Computed values

When La₂Cu₂Zn₃ in C2/m is calculated with r2SCAN meta-GGA, the resistivity × MFP, worst axis is 22.5 ×10⁻¹⁶ Ω m².
We ran r2SCAN meta-GGA on ScAl3 in P63/mmc and found that its smallest aluminum–aluminum separation d_min is 2.76 Å and its minimum scandium–aluminum bond distance d_min is 2.87 Å.
We ran r2SCAN meta-GGA on MgIn4Bi in Cmcm and found that its energy width ΔE of the hyperbolic window is 0.00 eV and its average imaginary part of the interband relative permittivity (800–2500 nm) is 94.
We ran r2SCAN meta-GGA on BaAuGa11 in C2/m and found that its Ba 5p PDOS per atom integrated over occupied states is 5.9, its mean energy of the filled barium 5p states measured from the Fermi level is -13.80 eV, its Au 5d PDOS per atom integrated over occupied states is 9.5, its mean energy of the filled gold 5d states measured from the Fermi level is -5.62 eV, its Ga 4s PDOS per atom integrated over occupied states is 1.2 and its mean energy of the filled gallium 4s states measured from the Fermi level is -5.59 eV.
We ran r2SCAN+rVV10 shifted to the HSE06 gap on C₁₃H₁₃OP in Pc and found that its long-wavelength refractive index is 1.79, its ion-clamped dielectric constant is 3.20, its 589 nm refractive index is 1.83, its Δn(λ → ∞) is 0.301, its double refraction for 589 nm light is 0.340 and its Abbe value is 24.
We ran r2SCAN meta-GGA on KY₂CuS₄ in Cmcm and found that its mean K Bader volume is 19.9 Å^3, its mean Y Bader volume is 14.5 Å^3, its mean Cu Bader volume is 13.5 Å^3 and its mean S Bader volume is 29.9 Å^3.
We ran r2SCAN+rVV10 on C₆H₅HgN₅S₂ in C2/c and found that its atomic volume is 13 Å³/atom. In experiments on it, the volume is 14.20 Å³/atom (298 K, diffraction).
We ran r2SCAN+rVV10 on Ca₃PuTe₄ in P4/mmm and found that its orbital-resolved DOS at EF for Ca 3d (eV⁻¹ per Ca atom) is 0.078, its orbital-resolved DOS at EF for Pu 6d (eV⁻¹ per Pu atom) is 0.27, its orbital-resolved DOS at EF for Pu 5f (eV⁻¹ per Pu atom) is 0.99, its orbital-resolved DOS at EF for Te 5s (eV⁻¹ per Te atom) is 0.00 and its orbital-resolved DOS at EF for Te 5p (eV⁻¹ per Te atom) is 0.014.
When the 193Ir Mössbauer spectrum of Ti3CrIr12 in P4/mmm is calculated with r2SCAN meta-GGA, the average isomer shift relative to Ir metal is 0.71 mm/s.
We ran r2SCAN meta-GGA on Mg₄Ni₃Cu in P4/mmm and found that its orbital-resolved DOS at EF for Ni 3d (eV⁻¹ per Ni atom) is 0.51 and its orbital-resolved DOS at EF for Cu 3d (eV⁻¹ per Cu atom) is 0.067.
We ran r2SCAN meta-GGA on LaNiRhSbP in P4/nmm and found that its Rh 4d PDOS per atom integrated over occupied states is 8.3, its mean energy of the filled rhodium 4d states measured from the Fermi level is -3.16 eV, its Sb 5s PDOS per atom integrated over occupied states is 1.5, its mean energy of the filled antimony 5s states measured from the Fermi level is -10.05 eV, its Sb 5p PDOS per atom integrated over occupied states is 3.6 and its mean energy of the filled antimony 5p states measured from the Fermi level is -3.58 eV.
When HfPd₉In₂ in P4/mmm is calculated with r2SCAN meta-GGA, the In quadrupolar coupling magnitude is 16.4 MHz and the highest NQR transition frequency for In is 2.73 MHz.
When Ni₆RhZn in Fmmm is calculated with r2SCAN meta-GGA, the Bader partial charge averaged over Ni sites is 0.01 e, the Bader partial charge averaged over Rh sites is -0.40 e and the Bader partial charge averaged over Zn sites is 0.36 e.
When UCm2N4 in Pbam is calculated with r2SCAN shifted to the HSE06 gap, the refractive index along the a axis at 589 nm is 3.17, the real part of the refractive index for E ∥ b at 589 nm is 3.16 and the refractive index n in the crystallographic c direction at λ = 589 nm is 3.10.
We ran r2SCAN+U on NiWO₄ (nickel tungsten oxide) in P2/c and found that its hole effective mass at 4° from the normal to the ab plane is 2.7 mₑ, its hole eff. mass (b direction) is 7.4 mₑ and its hole effective mass mh* at 4° from [100] is 8.6 mₑ.
We ran r2SCAN+rVV10 on C₁₄H₁₃N₃O₃ in Cc and found that its minimum hydrogen–oxygen bond distance d_min is 1.01 Å, its minimum hydrogen–nitrogen bond distance d_min is 1.03 Å, its minimum carbon–hydrogen bond distance d_min is 1.08 Å, its minimum carbon–oxygen bond distance d_min is 1.24 Å, its minimum carbon–nitrogen bond distance d_min is 1.29 Å and its smallest carbon–carbon separation d_min is 1.38 Å.